Simulation summary

At the r²SCAN+rVV10 level, Y5Sb4S (I4/m) shows a formation energy from the elements of -1.56 eV/atom.
According to DFT (r2SCAN), Zn3LaN3 (P6_3/mmc) has a conduction-band effective mass of 0.20 m_e.
At the DFT (r2SCAN) level, ZnAg3Sr3 (C2/m) shows an average Bader charge of Sr of 1.30 e, an average Bader charge of Ag of -1.17 e and an average Bader charge of Zn of -0.39 e.
At the DFT (r2SCAN) level, SnAu3Ba2 (Pmm2) shows a Fermi-level density of states of 0.37 per eV per atom.
At the r²SCAN + SOC level, GaIr2Mn2Ti2Ge (P-4m2) shows a magnetocrystalline anisotropy constant of -6.25 MJ/m³ and an anisotropy energy E_ani of -2.2 meV per magnetic atom.
At the DFT (r2SCAN) level, Nb3Se4 (P6_3/m) shows a ρλ product along the least favorable axis of 296 ×10⁻¹⁶ Ω m².
According to DFT (r2SCAN), trigonal V6C5 has a Bader volume averaged over V sites of 8.7 Å^3 and a Bader volume averaged over C sites of 10.9 Å^3.
At the DFT (r2SCAN) level, Ni5Si (Cm) shows an EFG Vzz (Si) of 1.98 ×10²¹ V/m² and an electric field gradient asymmetry η at the silicon nucleus of 0.12.
According to r²SCAN+U, TcCoSr2O6 (P-1) has a conduction-band effective mass of 3.40 m_e.
At the r²SCAN+rVV10 level, C18H18Eu2N2O22 (P-1) shows a C11 of 29.6 GPa, a C12 of 15.7 GPa, a C13 of 22.3 GPa, a C22 of 102 GPa, a C23 of 12.6 GPa and a C33 of 54.3 GPa.
According to r²SCAN+U, tavorite FeSO4F (C2/c) has a G of 44.7 GPa, an elastic modulus of 109 GPa, a lateral contraction ratio ν of 0.22, a mass per unit volume of 3.42 g/cm³, a bulk modulus B of 52.5 GPa and an AU of 1.9.
According to DFT (r2SCAN), CaPt6B4 (P-3m1) has an unscreened Drude plasma frequency ħω_p of 4.26 eV, a first (lowest) plasmon energy of 15.93 eV, a plasmonic quality factor −ε1/ε2 at 633 nm of 0.35, a solar-weighted absorptance of an optically thick sample of 47 %, a daylight transmission at 10 nm thickness of 39 % and a bandwidth of hyperbolic dispersion of 0.00 eV.
At the DFT (r2SCAN) level, BaAg12 (I4/mmm) shows a real part of the dielectric constant at a wavelength of 633 nm of -17 and an absorptive part ε2 of the complex permittivity for 633 nm light of 7.7.
According to r²SCAN+rVV10, C30H22N8O2 (P-1) has an effective mass of holes at 19° to the b-axis of 2.0 m_e, a hole effective mass at 19° from the a* axis of 7.0 m_e and a hole effective mass mh* at 3° from the (001) normal of 20 m_e.
At the DFT (r2SCAN) level, PbTl2Ca3 (Cmmm) shows a DOS at EF with SOC of 0.39 per eV per atom.
According to hybrid DFT (HSE06), AlSc2Na3Se6 (C2/m) has a computed band-gap energy of 2.15 eV.
At the DFT (r2SCAN) level, TiMgCu2Se4 (I-42m) shows a formation energy from the elements of -0.87 eV/atom.
At the DFT (r2SCAN) level, RbPbScF6 (Imma) shows a m*h,b of 1.0 m_e, a hole eff. mass (c direction) of 7.4 m_e and a hole effective mass along the a axis of 14 m_e.
In experiments on TiBaO3 (P4mm), the band gap is 3.1 eV (powder, diffuse reflectance). According to hybrid DFT (HSE06), TiBaO3 (P6_3/mmc) has a computed band-gap energy of 3.32 eV.
At the DFT (r2SCAN) level, Ga3PtCe (I4mm) shows a DOS at EF with SOC of 0.64 per eV per atom.
According to r²SCAN+rVV10, CuZnSn2As4 (I-4) has a Sn 5p orbital occupancy per atom of 2.2, an As 4s orbital occupancy per atom of 1.7, an arsenic 4s band centre (filled states only, Fermi level at zero) of -10.77 eV, an As 4p orbital occupancy per atom of 3.9 and an arsenic 4p band centre (filled states only, Fermi level at zero) of -2.80 eV.
According to GW (G0W0@r²SCAN), GeAs4S8 (F-43m) has a computed band-gap energy of 1.49 eV.
At the DFT (r2SCAN) level, Cu2PdSr2 (C2/c) shows a real part of the dielectric constant at a wavelength of 633 nm of -3.2 and an absorptive part ε2 of the complex permittivity for 633 nm light of 10.
At the DFT (r2SCAN) level, Ni4AlGe3 (Cm) shows a mean atomic volume of 13.1 Å³ per atom.
According to r²SCAN+rVV10, HoTlGeBr6 (P312) has a formation energy from the elements of -1.33 eV/atom.
According to r²SCAN+rVV10, Cd2TeSe (P3m1) has a band gap pressure coefficient of 29.6 meV/GPa, a computed bandgap volume deformation potential αV of -1.40 eV, a computed rate of change of the minimum vertical gap with the natural logarithm of volume of -1.40 eV and a bulk modulus B of 47.2 GPa.
According to DFT (r2SCAN), Pd2MoSi3 (Pmc2_1) has an Im ε_inter at ħω = 3 eV of 16 and an Im ε_inter at ħω = 5 eV of 14.
At the DFT (r2SCAN) level, Ni5ZrSc4 (P4/mmm) shows a shortest Zr–Ni distance of 2.71 Å and a shortest Sc–Ni distance of 2.72 Å.
According to DFT (r2SCAN), TiNb3V (P21/m) has a mean atomic volume of 17.1 Å³ per atom.
At the r²SCAN+rVV10 level, Cs9GaO4 (I4/mcm) shows a Cs 5p orbital occupancy per atom of 5.9, a cesium 5p band centre (filled states only, Fermi level at zero) of -10.56 eV, a Ga 4s orbital occupancy per atom of 0.5, a gallium 4s band centre (filled states only, Fermi level at zero) of -6.22 eV, a Ga 4p orbital occupancy per atom of 0.8 and a gallium 4p band centre (filled states only, Fermi level at zero) of -4.18 eV.
According to DFT (r2SCAN), AgTl3F6 (C2/m) has an electron effective mass for density of states calculations of 5.8 m_e, a CB effective density of states at 300 K of 3.5e+20 cm⁻³, a splitting between the lowest and second-lowest conduction bands of 1.56 eV, an effective mass of holes of 2.6 m_e, a hole density-of-states effective mass of 6.4 m_e and a valence band effective density of states Nv at 300 K of 4.1e+20 cm⁻³.
At the DFT (r2SCAN) level, Zn3NiTi2 (P6/mmm) shows a Ti 3d orbital occupancy per atom of 3.2, a titanium 3d band centre (filled states only, Fermi level at zero) of -1.65 eV, a Ni 3d orbital occupancy per atom of 8.9, a nickel 3d band centre (filled states only, Fermi level at zero) of -1.95 eV, a Zn 3d orbital occupancy per atom of 9.9 and a zinc 3d band centre (filled states only, Fermi level at zero) of -7.46 eV.